Calculated properties

formula & space group & case & theory & result & lab value \\
\hline
Ga2 Ti1 Zn1 & P4/mmm & - & WC & volume 15 Å³ per atom & - \\
α-niobium dioxide & I4$_{1}$/a & under biaxial strain of +1% in the (001) plane & DSH & calculated band gap 1.5 eV & unstrained NbO2 (I41/a): band gap 0.88 eV \\
Lu$_{2}$Se$_{3}$ (lutetium(III) selenide) & R$\bar{3}$m & - & rev-vdW-DF2 & electron effective mass 0.44 electron masses & - \\
B2 TiIr & - & pressure: 12 GPa & SevenNet-0 (machine-learned potential) & volume 14 Å³ per atom & TiIr (P4/mmm) at ambient pressure: volume 14.74 Å³/atom (diffraction) \\
B4 Pt1 V3 & Pmmm & - & PET-OMat-S (machine-learned potential) & volume 9 Å³ per atom & - \\
As4 Ga2 Sr3 & C2/c & under biaxial strain of +0.8% in the (100) plane & r²SCAN & electron effective mass 0.34 electron masses & - \\
ScAl4N5 & Immm & -3.6% biaxial strain in the (001) plane & PBEsol & hole mass (harmonic mean over directions) 0.555 m_e; median energy of the optical transitions 8.450 eV; mean in-plane stress, positive in tension -24.54 GPa & - \\
CuGeO$_{3}$ (copper germanate) & R3c & - & r²SCAN & reflectance at 589 nm 17.30 %; refractive index at 589 nm 2.277; extinction coefficient at 589 nm 0.524; refractive index at 193 nm 1.908; extinction coefficient at 193 nm 0.512 & - \\
Al1 Co4 W1 & F$\bar{4}$3m & - & vdW-DF-cx & formation energy -0.1 eV per atom & - \\
L12 VRh$_{3}$ & - & under biaxial strain of +1.6% in the (001) plane & HSE06 & calculated band gap 0.0 eV & - \\
Ir1 Ni3 Ti4 & R$\bar{3}$m & under biaxial strain of -0.8% in the (0001) plane & HSE06 & density of states within about 0.2 eV of the Fermi level 0.703 states/eV per atom; energy relative to the unstrained cell 1.243 meV/atom; mean in-plane stress, positive in tension -1.953 GPa & - \\
Hg1 Mg1 Se4 Zn2 & I$\bar{4}$ & - & PET-MAD-S 1.6+D3(BJ) (machine-learned potential) & lowest optical phonon at the zone centre (negative if imaginary) 41.63 cm⁻¹ & - \\